DFT results

NbAg4 (space group I4/m, tetragonal), -1% biaxial strain in the (001) plane by DFT-PBEsol → volume 16.6 Å³ per atom
Ca2AlNbO6 (space group I4/m, tetragonal) by DD-r2SCANH+SOC → calculated band gap 5.88 eV
Ga2Si2O7 (space group C2/m, monoclinic) by DD-r2SCANH → calculated smallest direct gap 7.528 eV
Ca2Al4Se3S5 (space group P1, triclinic) by DFT (LDA) → volume 21.8 Å³ per atom
thortveitite-type scandium pyrogermanate (space group C2/m, monoclinic), -1.5% biaxial strain in the (100) plane by DFT-PBEsol → energy relative to the unstrained cell 3.108 meV/atom, mean in-plane stress, positive in tension -2.677 GPa
Ag5Ge (space group Amm2, orthorhombic) by HSE12 → calculated band gap 0.00 eV
Ba3Hf2TiP6 (space group C2/m, monoclinic) by PET-MAD-S 1.6 (machine-learned potential) → bulk modulus 75 GPa
AgCuIn2Te4 (space group I-42m, tetragonal), -2% biaxial strain in the (001) plane by N12 → lowest optical phonon at the zone centre (negative if imaginary) 39.23 cm⁻¹
KLi2P (space group R-3m, rhombohedral) by PET-OMat-S (machine-learned potential) → lowest optical phonon at the zone centre (negative if imaginary) 59.17 cm⁻¹
SiGe (space group P-4m2, tetragonal) by DFT-HSE06 → calculated band gap 0.93 eV; vs observed: Si0.5Ge0.5 (alloy, amorphous): optical gap = 1.45 eV (film, hydrogenated a-Si,Ge:H, about 50 at.% Ge, glow discharge, Tauc plot)
CoCuIn3 (space group P3m1, trigonal), +3% biaxial strain in the (11-20) plane by v2-sregTM → density of states within about 0.2 eV of the Fermi level 0.405 states/eV per atom
HfSSe (space group C2/m), on the lattice of PtSSe by DFT-HSE06 → calculated smallest direct gap 1.056 eV
SrAg2GeS2Se2 (space group C2, monoclinic) by PET-OMat-S (machine-learned potential) → bulk modulus 33 GPa
SrCaO2 (space group I41/amd, tetragonal) by r2SCAN+D3(BJ)-ATM → electron effective mass 0.54 electron masses
Mg3CuNi2In3 (space group P-62m, hexagonal) by MACE-MPA-0 (machine-learned potential) → volume 17.6 Å³ per atom
Al5Bi3Se3 (space group Pmm2, orthorhombic) by DFT-PBEsol → formation energy -0.25 eV per atom
lithium thiogallate (space group I-42d, tetragonal) by PET-MAD-S 1.6 (machine-learned potential) → shear modulus (Hill average) 23.54 GPa, Young's modulus (Hill average) 60.43 GPa, elastic constant C11 66.29 GPa, elastic constant C12 30.52 GPa, elastic constant C13 39.88 GPa, elastic constant C33 66.47 GPa
chalcopyrite silver indium selenide, +1.5% biaxial strain in the (110) plane by DFT-HSE06 → strain normal to the (110) plane -1.418 %
Ca8SnGeP2 (space group I4/mmm, tetragonal), at 1 GPa by DFT (LDA) → volume 27.7 Å³ per atom
Ti2Nb3CN4 (space group P-6m2, hexagonal) by DFT-r2SCAN → elastic constant C33 770.9 GPa, elastic constant C44 42.60 GPa, Poisson's ratio (Hill average) 0.323
MnHfBr6 (space group R-3, rhombohedral) by DFT-r2SCAN → electron effective mass 1.55 electron masses
Mo (space group Im-3m), +3% uniaxial strain along [001] by PET-MAD-S 1.6 (machine-learned potential) → volume 16.0 Å³ per atom; vs observed: unstrained Mo (Im-3m): volume = 15.59 Å³/atom (diffraction)
Ba2SnF6 (space group Immm, orthorhombic) by DFT-r2SCAN (remark: without LO-TO splitting) → highest zone-center phonon 310 cm⁻¹
In2BP3 (space group I-4m2, tetragonal) by DFT-r2SCAN (remark: doubtful) → electron effective mass 0.26 electron masses